rock-salt titanium nitride (space group Fm$\bar{3}$m, cubic) | DFT (r2SCAN) | density of states within about 0.4 eV of the Fermi level: 0.415 states/eV per atom | shear modulus (Hill average): 203.7 GPa | Young's modulus (Hill average): 496.9 GPa | elastic constant C11: 633.8 GPa | elastic constant C12: 126.5 GPa | elastic constant C44: 175.8 GPa [expt.: shear modulus 192 GPa (cubic), Young's modulus 440 GPa, C11 625 GPa (cubic), C12 171 GPa (cubic), C44 170 GPa (cubic)]
Ni$_{2}$AuCd (space group P4/mmm, tetragonal), uniaxial strain ∥ [100]: -0.5% | HSEsol+SOC | calculated band gap: 0.00 eV
CuMgPtSb (space group F$\bar{4}$3m, cubic) | PET-OMAD-S (machine-learned potential) (remark: without LO-TO splitting) | highest zone-center phonon frequency: 235 cm⁻¹
YPdLi$_{4}$ (space group F$\bar{4}$3m, cubic) | r²SCAN-L | volume: 17.3 Å³ per atom
Cd3Zn3S2Te4 (space group P3m1) | hybrid DFT (HSE06) | calculated smallest direct gap: 0.913 eV
Cu4Zr2Se3S3 (space group Cm), -4.5% biaxial strain in the (001) plane, other dimensions held | PET-MAD-S 1.6 (machine-learned potential) | energy relative to the unstrained cell: 42.40 meV/atom | mean in-plane stress, positive in tension: -8.225 GPa
Cu$_{2}$YGaSe$_{4}$ (space group I$\bar{4}$2m, tetragonal) | N12 | formation energy: -0.69 eV per atom
Ti (space group P6/mmm) | EAM (force field) | lowest optical phonon at the zone centre (negative if imaginary): -91.57 cm⁻¹
HfIn$_{2}$ (space group P4/mmm, tetragonal) | DFT (PBEsol) | resistivity times mean free path, ρλ (mean over directions): 11.17 10⁻¹⁶ Ω m² | resistivity times mean free path, ρλ (in the basal plane): 9.549 10⁻¹⁶ Ω m² | resistivity times mean free path, ρλ (along c): 16.88 10⁻¹⁶ Ω m² | Poisson's ratio (Hill average): 0.341 | longitudinal speed of sound in a polycrystal: 3.448 km/s | transverse speed of sound in a polycrystal: 1.693 km/s
Y$_{4}$Se$_{3}$SCl$_{4}$ (space group Fmm2, orthorhombic), [100], [001] shear strain component = +2.25% | rVV10 | calculated band gap: 2.28 eV
BeZn$_{3}$SeTe$_{3}$ (space group R3m, rhombohedral) | DFT (r2SCAN) | static dielectric constant: 10.7
In4NPAs2 (space group R3m) | hybrid DFT (HSE06) | elastic Debye temperature: 261.1 K
Ta$_{5}$V (space group Cmmm, orthorhombic), under biaxial strain of +0.75% in the (010) plane | HISS | calculated band gap: 0.00 eV
HgTl2PbCl4 (space group C2/m) | PET-OMAD-S (machine-learned potential) | volume: 29.5 Å³ per atom
TaNi$_{6}$Sn (space group P4/mmm, tetragonal) | DFT (PBEsol) | resistivity at 300 K: 37.0 μΩ cm
LiZrRhPb (space group F$\bar{4}$3m, cubic) | BLYP | mean electron effective mass: 2.41 electron masses
Sr$_{2}$CaPbTe$_{4}$ (space group P2/m, monoclinic) | BEEF-vdW | formation energy: -1.41 eV per atom
HfCu$_{4}$Au (space group F$\bar{4}$3m, cubic) | hybrid DFT (HSE06) | bulk modulus: 153 GPa
NiCu2Sn2 (space group P-6m2) | SOGGA | volume: 15.8 Å³ per atom
Mo$_{2}$IrCu (space group Fmmm, orthorhombic) | HISS | volume: 13.9 Å³ per atom
SrYAu$_{2}$Cu$_{2}$ (space group P$\bar{3}$m1, trigonal) | DFT-LDA | volume: 20.5 Å³ per atom
ZrZnSb$_{2}$ (space group Amm2, orthorhombic) | DFT (PBEsol) (remark: without LO-TO splitting) | highest zone-center phonon frequency: 223 cm⁻¹
HfWB2 (space group Amm2) | DFT (PBEsol) | volume: 11.2 Å³ per atom
AuCuBr$_{6}$ (space group R$\bar{3}$, rhombohedral) | DFT (r2SCAN) (remark: without LO-TO splitting) | highest zone-center phonon frequency: 195 cm⁻¹
AuTi$_{2}$As$_{3}$ (space group P$\bar{4}$m2, tetragonal) | DFT (PBEsol) | lowest optical phonon at the zone centre (negative if imaginary): 65.37 cm⁻¹
Mg2TiSnO6 (space group R3) | r²SCAN+D3(BJ) (remark: doubtful) | mean electron effective mass: 1.22 electron masses
SrSn$_{2}$Te$_{3}$ (space group P$\bar{3}$m1, trigonal) | DFT (PBEsol) | hole mass (harmonic mean over directions): 0.166 m_e | shear modulus (Hill average): 24.99 GPa | Young's modulus (Hill average): 62.68 GPa | elastic constant C11: 73.11 GPa | elastic constant C12: 18.95 GPa
Sr2ZnTe2F2 (space group P-4m2) | DFT-LDA | elastic constant C33: 66.73 GPa | elastic constant C44: 34.07 GPa | Poisson's ratio (Hill average): 0.279 | longitudinal speed of sound in a polycrystal: 4.105 km/s | transverse speed of sound in a polycrystal: 2.271 km/s | elastic Debye temperature: 266.3 K
MgLaAuGe$_{2}$ (space group I$\bar{4}$m2, tetragonal) | DFT-LDA | calculated band gap: 0.00 eV
WFe2Ni (space group I4/mmm) | OFR2 | formation energy: 0.06 eV per atom
Fr$_{2}$AsOCl$_{4}$F (space group I4mm, tetragonal), uniaxial strain ∥ [001]: -1.6% | HSEsol (remark: without LO-TO splitting) | highest zone-center phonon frequency: 873 cm⁻¹
C11b molybdenum digermanide | WC | volume: 15.1 Å³ per atom [expt.: MoGe2 (Pnma): volume 15.65 Å³/atom (diffraction)]